compound & space group & functional & volume [Å³/atom] & observed \\
\hline
Pd6Au2O9 (palladium gold oxide) & No. 15 & DFT (r2SCAN) & 13.2 & - \\
GaAlBi2 intermetallic & No. 115 & DFT (r2SCAN) & 32.2 & - \\
tricobalt boride & No. 63 & DFT (r2SCAN) & 9.2 & Co3B (Pnma): volume 9.54 Å³/atom (diffraction) \\
Zn2BeSe2Br2 & No. 115 & hybrid DFT (HSE06) & 33.8 & - \\
MgNiSc3N4 & Cmcm & DFT (r2SCAN) & 11.5 & - \\
Cs2Hg2ZnSnSb4 & No. 31 & hybrid DFT (HSE06) & 33.9 & - \\
In4O5(NO3)2 & C2 & r²SCAN+rVV10 & 12.8 & - \\
SrCaNi2H6 (strontium calcium nickel hydride) & No. 225 & DFT (r2SCAN) & 9.2 & - \\
Cs2AlOHF5 & No. 14 & r²SCAN+rVV10 & 16.6 & - \\
Ca2Ti2SnO8 (calcium titanium tin oxide) & No. 12 & r²SCAN+rVV10 & 12.8 & - \\
MgBeMn2Al4Mo3O16 & No. 156 & hybrid DFT (HSE06) & 10.1 & - \\
CdBeO2 & I-42d & hybrid DFT (HSE06) & 10.3 & - \\
NaHo2Te3 (sodium holmium telluride) & No. 156 & DFT (r2SCAN) & 30.3 & - \\
CoFeAu2O4 (cobalt iron gold oxide) & No. 166 & r²SCAN+U & 11.7 & - \\
MgNi2Pb intermetallic & No. 225 & DFT (r2SCAN) & 15.1 & - \\
Ti3Ta3N7 (titanium tantalum nitride) & No. 146 & DFT (PBEsol) & 10.4 & - \\
MgCd2ZnAs4 (magnesium cadmium zinc arsenide) & No. 4 & DFT (r2SCAN) & 22.4 & - \\
Ca2FeMo3O12 (calcium iron molybdenum oxide) & No. 88 & DFT (r2SCAN) & 12.2 & - \\
Zn2GaAl3 intermetallic & No. 63 & optB86b-vdW & 16.2 & - \\
ThIrH (thorium iridium hydride) & No. 187 & DFT (r2SCAN) & 17.4 & - \\
PbCuScTe3 & Cmcm & r²SCAN+rVV10 & 26.9 & - \\
CrCoGa2 intermetallic & No. 14 & DFT (r2SCAN) & 13.9 & - \\
TiCoRuAl intermetallic & No. 216 & DFT (r2SCAN) & 12.9 & - \\
TiBeSi & Imma & DFT (r2SCAN) & 12.0 & - \\
PoTe2 & No. 164 & r²SCAN+rVV10 & 35.4 & - \\
BeIr2Se4 (beryllium iridium selenide) & No. 227 & DFT (r2SCAN) & 19.2 & - \\
ZnAlSbTe & No. 160 & r²SCAN+rVV10 & 28.7 & - \\
BiSc2O2 & I4/mmm & DFT (r2SCAN) & 17.1 & - \\
Pt3TeSe3 & No. 160 & vdW-DF3-opt2 & 20.8 & - \\
Ga2O3 & Ia-3 & DFT (r2SCAN) & 9.9 & Ga2O3 (C2/m): volume 10.44 Å³/atom (273 K, diffraction) \\
Hg3SnTe2F6 & No. 164 & HSE06+D3 & 21.4 & - \\
Rb3Te (rubidium telluride) & No. 62 & DFT (r2SCAN) & 56.3 & - \\